Computed values

According to PBEsol, a substitutional Hg impurity at the In site in In1 Mn4 Nb1 (F-43m, #216) (1 of 4 replaced) has a density of states within about 0.4 eV of the Fermi level of 1.164 states/eV per atom, a spin polarisation near the Fermi level of 35.50 %, a net spin moment of the cell of 12.16 μB and a largest spin moment on one atom of 0.914 μB.

At the r2SCAN level, P substituting for Te in Mg3HgTe4 (P-43m) (1 in 16) shows a lattice constant a of 6.449 Å, a mean distance from the doped site to its 4 nearest neighbours of 2.491 Å and a change in volume per atom of -1.959 %.

According to r2SCAN, a substitutional Pb impurity at the Mg site (12-fold site) in Mg6 Sr1 Zn4 (P-6m2, #187) (1 of 18 replaced) has a density of states within about 0.4 eV of the Fermi level of 0.341 states/eV per atom.

According to r2SCAN, Co1 Ge4 Hf2 Nb2 Ni1 (Cm, #8) has a calculated band gap of 0.0 eV.

At the r2SCAN+rVV10 level, a freestanding sheet of In2 S3 Si1 (P-1, #2) (1 layer thick) shows an electron affinity of 2.7 eV.

At the r2SCAN level, the Pd7 Si2 Y1(1 0 0) surface (I4/mmm, #139) (4.0-Å-thick slab) shows a density of states within about 0.2 eV of the Fermi level of 0.432 states/eV per atom.

According to MGGAC, Ba2SnBi2 (P4/mbm) (remark: doubtful) has a density of states within about 0.2 eV of the Fermi level of 0.377 states/eV per atom.

At the r2SCAN level, the Nb2 Ru1(10-10) surface (P-3m1, #164) (3.9-Å-thick slab) shows a mean distance to the nearest neighbour of 2.449 Å, a distance between the film's outermost nuclei of 2.553 Å and a shortest distance between two atoms of 2.302 Å.

According to r2SCAN, the (11-20) surface of SrAuAs (P63/mmc) (6.7 Å film) has a surface energy of 0.9 J/m².

According to r2SCAN+rVV10, a substitutional As impurity at the Sb site in In4 P3 Sb1 (Amm2, #38) (1 of 4 replaced) (remark: doubtful: it includes the strain energy of another functional's geometry) has a substitution energy of -0.5 eV.

At the r2SCAN+rVV10 level, the (110) surface of Fe3Co2Pd (P4/mmm) (7.7 Å film) shows a work function of 4.8 eV.

According to r2SCAN, the (100) surface of Pt4Cu3Sn (I4/mmm) (8.0 Å film) has a mean distance to the nearest neighbour of 2.617 Å, a distance between the film's outermost nuclei of 6.489 Å and a shortest distance between two atoms of 2.573 Å.

According to r2SCAN, a freestanding sheet of Au1 Co1 F6 has an electron affinity of 7.3 eV.

According to PBEsol+SOC, the (10-11) surface of U2PN2 (P-3m1) (11.6 Å film) (remark: doubtful: the average over energy may be far from the value at the Fermi level itself, and can even change the other way) has a density of states within about 0.2 eV of the Fermi level of 2.003 states/eV per atom.

At the LDA level, a substitutional In impurity at the Y site in AlB2-type YB2 (1 of 8 replaced) shows a density of states within about 0.4 eV of the Fermi level of 0.312 states/eV per atom.

According to r2SCAN+D3(BJ)-ATM+SOC, the Ge1 La6 S2 Te3(0 1 0) surface (C2/m, #12) (12.9-Å-thick slab) has a density of states within about 0.2 eV of the Fermi level of 0.541 states/eV per atom.

According to PBEsol, Cu1 Gd2 O14 S2 Te2 (P-1, #2) has a lattice constant a of 5.168 Å, a lattice constant b of 7.876 Å and a lattice constant c of 8.150 Å. Experiment gives it a = 5.189, b = 7.878, c = 8.152 Å (100 K, X-ray diffraction, on the paper's own axes).

According to HSE06, Al2 In4 P3 Sb3 (R3, #146) has a density of states within about 0.4 eV of the Fermi level of 0.042 states/eV per atom.

At the PBEsol level, the Ag1 Pt4(1 0 0) surface (C2/m, #12) (12.2-Å-thick slab) shows a density of states within about 0.2 eV of the Fermi level of 1.574 states/eV per atom.

At the r2SCAN+rVV10+SOC level, Ba substituting for La in LaIr3Pt2 (P6/mmm) (1 in 6) (remark: doubtful) shows a substitution energy of 2.3 eV.

According to Stillinger-Weber (force field), Hg1 Se2 Te2 Zn3 (Cm, #8) has a volume of 27 Å³ per atom.

At the r2SCAN-L level, the (100) surface of CaNi2SiAs (I4mm) (4.0 Å film) shows a work function of 4.0 eV.

At the BEEF-vdW level, a neutral Nb antisite on the Mo site in C1 Mo1 N1 Nb1 (P-6m2, #187) (vs. pure elements, 32 atoms/cell) (remark: doubtful: it includes the strain energy of another functional's geometry) shows a formation energy of -0.8 eV.

According to PBEsol, In3 Rh2 Sc3 (P-62m, #189) has a calculated band gap of 0.0 eV.

At the PBEsol level, a substitutional Ga impurity at the Cd site (next to 3 S and 1 Se) in Cd6 S4 Se1 Te1 (P1, #1) (1 of 24 replaced) shows a calculated gap between filled and empty levels of 0.000 eV.

At the AM05 level, a neutral In antisite on the P site (site 1 of 7) in As1 Ga5 In3 P7 (Pmm2, #25) (cell size N_atoms = 32) shows a calculated gap between filled and empty levels of 0.000 eV.

At the DD-RSH-CAM level, Li4RuH6 (R-3c) shows a calculated widest gap near the Fermi level of 5.323 eV and a calculated gap between filled and empty levels of 5.323 eV.

According to HSE06, the La3 Zn2(1 0 1) surface (I4/mmm, #139) (7.3-Å-thick slab) has a density of states within about 0.2 eV of the Fermi level of 0.671 states/eV per atom.

According to r2SCAN, the Cd2 Hg1 S2 Te1(1 0 0) surface (Imm2, #44) (12.9-Å-thick slab) has a calculated smallest direct gap of 1.427 eV.

According to r2SCAN, Mg3HfTiMnN6 (C2) has a density of 6.049 g/cm³, a mean distance to the nearest neighbour of 2.097 Å, a lattice constant a of 5.257 Å, a lattice constant b of 9.113 Å, a lattice constant c of 5.315 Å and a β of the conventional cell of 109.1 °.

According to vdW-DF2, Mn1 Se4 Ti1 (C2/m, #12) has a density of states within about 0.2 eV of the Fermi level of 0.410 states/eV per atom, a spin polarisation near the Fermi level of -22.49 % and a largest spin moment on one atom of 2.726 μB.

According to PET-OMat-S (machine-learned potential), Au2 Br1 Cs3 (P4/mmm, #123) has a shear modulus (Hill average) of 6.72 GPa, a Young's modulus (Hill average) of 16.69 GPa, an elastic constant C11 of 21.93 GPa, an elastic constant C12 of 5.28 GPa, an elastic constant C13 of 4.77 GPa and an elastic constant C33 of 23.29 GPa.